Benchmark for elpasolite Cs2NaCeCl6

Formation energy
- lab: -2389 kJ/mol, or -2.476 eV/atom (formation enthalpy, ideal cryolite (elpasolite), cubic, single crystal, 298 K, solution calorimetry with thermochemical cycle)
- calculated, r²SCAN+U: -2.455 eV/atom
- calculated, r²SCAN: -2.455 eV/atom
- calculated, r²SCAN+rVV10: -2.505 eV/atom

Lattice constant a
- lab: 10.946 Å (X-ray powder diffraction)
- lab: 10.946 Å (cubic elpasolite, 300 K)
- calculated, GGA-PBEsol: 10.86 Å